DFT results

[r2SCAN+U] trigonal neptunium americium oxide Np2AmO6 (space group P-3m1, no. 164): Im ε_inter at ħω = 0.5 eV = 6.8, Im ε_inter at ħω = 0.75 eV = 3.6, Im ε_inter at ħω = 1 eV = 2.7, Im ε_inter at ħω = 1.25 eV = 2.1, Im ε_inter at ħω = 1.5 eV = 1.5, Im ε_inter at ħω = 2 eV = 2.8
[r²SCAN] La6MgAl5 (space group Cmmm): resistivity × MFP, worst axis = 34.1 ×10⁻¹⁶ Ω m²
[r²SCAN] Sr2MgPt2Sn3 (space group Cm): Bader partial charge averaged over Sr sites = 1.36 e, Bader partial charge averaged over Mg sites = 1.43 e, Bader partial charge averaged over Pt sites = -1.86 e, Bader partial charge averaged over Sn sites = -0.14 e
[r2SCAN+U shifted to the HSE06 gap] triclinic zinc manganese oxide Zn2Mn9O13 (space group P-1, no. 2): RI (long-wavelength limit) = 2.49, ε_∞ = 6.21, refractive index n (λ = 589 nm) = 2.00, zero-frequency electronic birefringence Δn(0) = 0.720, birefringence at 589 nm = 0.649, direct absorption onset at α = 1 μm⁻¹ = 1.21 eV
[r²SCAN] monoclinic AgAu3Al2 intermetallic (space group C2/m, no. 12): DOS at the Fermi level (SOC included) = 0.28 per eV per atom
[r2SCAN+rVV10] C5H12Cl2N4OZn (space group P-1): ⟨V_Bader⟩(Zn) = 12.6 Å3, ⟨V_Bader⟩(C) = 7.9 Å3, ⟨V_Bader⟩(O) = 12.6 Å3, ⟨V_Bader⟩(N) = 14.4 Å3, ⟨V_Bader⟩(H) = 5.5 Å3, ⟨V_Bader⟩(Cl) = 32.9 Å3
[r2SCAN+rVV10 shifted to the HSE06 gap] triclinic C8H18BrNO2SZn (space group P-1, no. 2): refractive index at 589 nm for light polarized at 5° to a = 1.60, index of refraction at 589 nm along a principal axis tilted 28° from b = 1.64, n at 589 nm along the indicatrix axis 40° from the crystallographic c axis = 1.67
[r²SCAN] tetragonal tungsten boride W3B2 (space group P4/mbm, no. 127): computed E_g = 0.00 eV
[r²SCAN] YMgSn2 (space group I-42m): L* = 81, CIELAB a* = 0.00, colour coordinate b* = -1, C* = 1
[r²SCAN] Mg3Zn (space group Cmcm): unscreened Drude plasma energy = 6.22 eV, lowest of the three principal unscreened plasma energies = 6.00 eV, lowest-energy plasmon = 11.35 eV, negative of the ratio of the real to the imaginary part of the permittivity at 633 nm = 1.8, absorptance averaged over the solar spectrum in the opaque limit = 15 %, visible transmittance T_vis at a film thickness of 10 nm = 16 %
[r²SCAN] AgBiF5 (space group C2/c): ⟨V_Bader⟩(Ag) = 16.4 Å3, ⟨V_Bader⟩(Bi) = 17.4 Å3, ⟨V_Bader⟩(F) = 17.1 Å3
[HSE] orthorhombic GaPSe4 (space group C2221, no. 20): computed lowest direct bandgap = 2.41 eV, computed SOC-corrected band gap = 1.88 eV
[r²SCAN] monoclinic Sc8Ni2Pt intermetallic (space group C2/m, no. 12): volume per atom = 19.9 Å³/atom
[HSE] triclinic zinc vanadium oxide ZnV2O6 (space group P-1, no. 2): computed E_g = 3.67 eV; vs lab value: ZnV2O6 (C2/m): band gap 2.09 eV (powder, diffuse reflectance)
[r2SCAN+rVV10] GaRhCl6 (space group C2): conduction-band mass along the layers = 5.5 m₀, n-type DOS effective mass = 9.5 m₀, effective density of states for electrons at T = 300 K = 7.4e+20 cm⁻³, energy separation to the next conduction band = 0.06 eV, hole effective mass = 3.0 m₀, hole effective mass parallel to the layers = 3.0 m₀
[r2SCAN+rVV10] AuAsTe (space group Ima2): Im ε_inter at ħω = 0.5 eV = 18, Im ε_inter at ħω = 0.75 eV = 20, Im ε_inter at ħω = 1 eV = 29, Im ε_inter at ħω = 1.25 eV = 26, Im ε_inter at ħω = 1.5 eV = 19, Im ε_inter at ħω = 2 eV = 13
[r²SCAN] rhombohedral Ba3GeO5 (space group R3m, no. 160): n-type DOS effective mass = 0.43 m₀, effective density of states for electrons at T = 300 K = 7.1e+18 cm⁻³, energy separation to the next conduction band = 1.06 eV, hole effective mass = 6.5 m₀, hole density-of-states effective mass = 9.5 m₀, effective density of states in the valence band at 300 K = 7.3e+20 cm⁻³
[HSE] rhombohedral sodium lithium scandium bromide Na2LiScBr6 (space group R3, no. 146): computed lowest direct bandgap = 4.63 eV, computed SOC-corrected band gap = 4.43 eV, computed lowest direct bandgap including spin-orbit interaction = 4.49 eV
[r²SCAN] tetragonal CaTa2Al4 intermetallic (space group I4/mmm, no. 139): Im ε_inter at ħω = 3 eV = 14, Im ε_inter at ħω = 5 eV = 12
[r2SCAN+rVV10] monoclinic barium gold arsenide Ba3Au4As4 (space group C2/m, no. 12): unscreened Drude plasma energy = 1.80 eV, lowest of the three principal unscreened plasma energies = 1.44 eV, lowest-energy plasmon = 11.83 eV, absorptance averaged over the solar spectrum in the opaque limit = 56 %, visible transmittance T_vis at a film thickness of 10 nm = 31 %, width of the hyperbolic region = 0.00 eV
[r2SCAN shifted to the HSE06 gap] CuSO4 (space group Pnma): refractive index at 589 nm for light polarized along a = 1.79, refractive index for 589 nm light polarised parallel to the b-axis = 1.84, refractive index along the c axis at 589 nm = 1.80; vs lab value: refractive index 1.733 (chalcocyanite, at 589 nm)
[r²SCAN] tetragonal ThCd2Sn intermetallic (space group P4/mmm, no. 123): volume per atom = 25.9 Å³/atom
[r²SCAN] monoclinic strontium platinum germanide Sr3PtGe3 (space group C2/m, no. 12): ⟨V_Bader⟩(Sr) = 20.4 Å3, ⟨V_Bader⟩(Pt) = 28.8 Å3, ⟨V_Bader⟩(Ge) = 30.7 Å3
[r²SCAN] Sc3NbNi8 (space group R3m): σ_abs/V for a small spherical nanoparticle in water at λ = 400–700 nm = 15 μm²/μm³, σ_abs/V for a small spherical nanoparticle in water at λ = 700–1350 nm = 2.9 μm²/μm³
[HSE] tetragonal iron germanide FeGe2 (space group P42/mnm, no. 136): computed E_g = 0.22 eV; vs lab value: FeGe2 (I4/mcm): band gap 0 eV (metallic, no gap)
[r²SCAN] tetragonal NbAu4Zn intermetallic (space group P4/mmm, no. 123): density of states at the Fermi energy = 0.47 per eV per atom
[r2SCAN + spin-orbit coupling] triclinic P2PdSi3 (space group P1, no. 1): VB spin splitting = 11 meV, CB spin splitting = 0.00 meV, k-linear conduction-band spin-splitting coefficient = 0.06 eV Å
[r2SCAN+rVV10] orthorhombic barium terbium silver telluride BaTbAgTe3 (space group Cmcm, no. 63): n-type DOS effective mass = 0.65 m₀, effective density of states for electrons at T = 300 K = 1.3e+19 cm⁻³, energy separation to the next conduction band = 0.25 eV, hole effective mass = 0.44 m₀, hole density-of-states effective mass = 0.50 m₀, effective density of states in the valence band at 300 K = 8.8e+18 cm⁻³
[r²SCAN] monoclinic iron germanide Fe7Ge3 (space group C2/m, no. 12): PDOS(E_F) of iron 3d orbitals per eV per atom of Fe = 0.54, PDOS(E_F) of germanium 4s orbitals per eV per atom of Ge = 0.049, PDOS(E_F) of germanium 4p orbitals per eV per atom of Ge = 0.26
[r²SCAN] tetragonal potassium gold fluoride K5AuF8 (space group I-4, no. 82): n-type DOS effective mass = 7.8 m₀, effective density of states for electrons at T = 300 K = 5.5e+20 cm⁻³, energy separation to the next conduction band = 3.26 eV, hole effective mass = 47 m₀, hole density-of-states effective mass = 42 m₀, effective density of states in the valence band at 300 K = 6.9e+21 cm⁻³
[r²SCAN] Ru2AlP (space group Cmcm): Al quadrupolar coupling constant C_Q (absolute value) = 1.49 MHz, highest Al NQR frequency = 0.448 MHz, principal EFG component V_zz at the P site = -2.11 ×10²¹ V/m², EFG asymmetry (P) = 0.41
[r²SCAN] monoclinic MnPt6Al5 intermetallic (space group C2/m, no. 12): principal EFG component V_zz at the Mn site = -1.70 ×10²¹ V/m², EFG asymmetry (Mn) = 0.22, Mn quadrupolar coupling constant C_Q (absolute value) = 13.6 MHz, highest Mn NQR frequency = 4.03 MHz